Computed values

When In2AlN3 (P-3m1) (+1.5% [0001]/[11-20] shear strain) is calculated with WC, the calculated Eg is 1.16 eV.
When matlockite-type SrFCl (P4/nmm) is calculated with PBE0@PBE, the calculated Eg is 8.12 eV.
We ran HSE on bromargyrite (AgBr) and found that its calculated Eg is 1.84 eV. In experiments on it, the band gap is 2.5 eV (powder, UV-vis diffuse reflectance).
When CdAs2O6 (P-31m) is calculated with r²SCAN, the calculated Eg is 2.80 eV.